First-principles data

SmCoIn5 (P4/mmm); r2SCAN; energy of formation: -0.33 eV per atom
Rb2HfS3 (Pnma); HSE06; calculated band gap: 2.90 eV
RuTeSe (P213); r2SCAN+rVV10, Reuss's bound at 300 K; Reuss bulk modulus at 300 K by r2SCAN: 132.3 GPa
Ca2V3O8 (C2/m), temperature: 300, grain: 50, mass of: Ca, mass: 200.0; Boltzmann equation in r2SCAN+U+rVV10, with Ca's mass set to 200 (remark: without scattering by spins); lattice thermal conductivity along b at 300 K by the Boltzmann equation in r2SCAN+U, with one element's mass changed: 4.57 W/(m K); lattice thermal conductivity along c at 300 K by the Boltzmann equation in r2SCAN+U, with one element's mass changed: 5.32 W/(m K); mean lattice thermal conductivity in grains of 50 nm at 300 K by the Boltzmann equation in r2SCAN+U, with one element's mass changed: 2.78 W/(m K)
Sr4Nb2O9 (P21/c); HSEsol; net moment: 0.00 μB per atom
BaSn3 (P63/mmc); r2SCAN; density: 6.34 g/cm³; energy above competing phases: 26 meV/atom; cohesive energy: 3.42 eV/atom; states at Fermi level: 0.40 per eV per atom
Li2CdGeO4 (Pmn21); a photodiode's simulation (drift-diffusion, with HSE06's gap and AMSET on r2SCAN's bands) (remark: for evenly absorbed light, since the calculation absorbs none); saturation current density: 1701.6 A/cm²
Cu2In2SeS3 (C2); HSE06; calculated least direct gap: 1.18 eV; calculated band gap with spin-orbit coupling: 1.17 eV; density: 4.94 g/cm³; energy above competing phases: 4 meV/atom [experiment: CuInS1.5Se0.5 (alloy, I-42d): band gap = 1.3 eV (film, spray pyrolysis); CuInSe0.5S1.5 (alloy, I-42d): band gap = 1.33 eV (film, 295 K, optical transmission)]
NiP4O11 (P21/c); r2SCAN+U; shear modulus: 32 GPa; Young's modulus: 75 GPa
HgBeS2 (I-42d); HSE06, with r2SCAN's spin-orbit correction; calculated band gap in the photodiode: 2.52 eV
MgZn2Se3 (Cc); r2SCAN; Debye mean of the sound speeds: 2.57 km/s; highest sound speed in any direction: 4.82 km/s; lowest sound speed in any direction: 1.80 km/s; acoustic impedance of a polycrystal: 20.4 MRayl; least lattice thermal conductivity at 300 K by Cahill's model: 0.58 W/(m K)
Hg2BeTe3 (Cmc21); HSE06; calculated least direct gap: 1.19 eV; calculated band gap with spin-orbit coupling: 0.90 eV; density: 7.28 g/cm³; energy above competing phases: 22 meV/atom
KMn6O12 (I4/m); r2SCAN; density: 4.53 g/cm³; energy above competing phases: -9 meV/atom; cohesive energy: 4.95 eV/atom
La5Ni6 (Cmmm); r2SCAN; phonon-limited resistivity at 300 K along the best direction in r2SCAN: 64.09 μΩ cm
magnesium hafnate (R-3); DD-r2SCANH with spin-orbit coupling; calculated band gap: 8.05 eV
titanium monoxide (111) (Fm-3m); r2SCAN (remark: perhaps lowered by a distortion); surface energy: 0.89 J/m²
Ag2O3 (Fdd2); r2SCANh; calculated least direct gap: 1.73 eV; calculated band gap with spin-orbit coupling: 1.50 eV; density: 7.05 g/cm³; energy above competing phases: 163 meV/atom [experiment: density = 7.084 g/cm³]
CuAlTeSe (Cc); r2SCAN; density: 5.07 g/cm³; energy above competing phases: 16 meV/atom; cohesive energy: 3.65 eV/atom
TaNiPt2 (Pmmn); r2SCAN; density: 18.09 g/cm³; energy above competing phases: -46 meV/atom; cohesive energy: 6.66 eV/atom; states at Fermi level: 0.48 per eV per atom
SrCu4Si (Cmmm); r2SCAN, from the optical spectrum; plasma energy of the free electrons: 5.86 eV
Sc2GeTe4 (C2/m), temperature: 300; Boltzmann equation in r2SCAN; mean lattice thermal conductivity at 300 K by the Boltzmann equation in r2SCAN: 0.96 W/(m K); lattice thermal conductivity in r2SCAN at 300 K in the worst direction: 0.67 W/(m K); ratio of the best direction's lattice thermal conductivity to the worst's at 300 K by the Boltzmann equation in r2SCAN: 1.91; mean width of the phonons, as a share of their frequency, at 300 K by the Boltzmann equation in r2SCAN: 7.43 %; share of the lattice thermal conductivity that is tunnelling between modes at 300 K by the Boltzmann equation in r2SCAN: 21.48 %
Li2SrAg2 (102) (P4/mmm); r2SCAN; surface energy: 0.60 J/m²
CaSc2Pt3 (P4/mmm); r2SCAN; density: 10.53 g/cm³; energy above competing phases: -3 meV/atom; cohesive energy: 5.74 eV/atom; states at Fermi level: 0.50 per eV per atom
ScHf3 (P63/mmc); r2SCAN; net moment: 0.00 μB per atom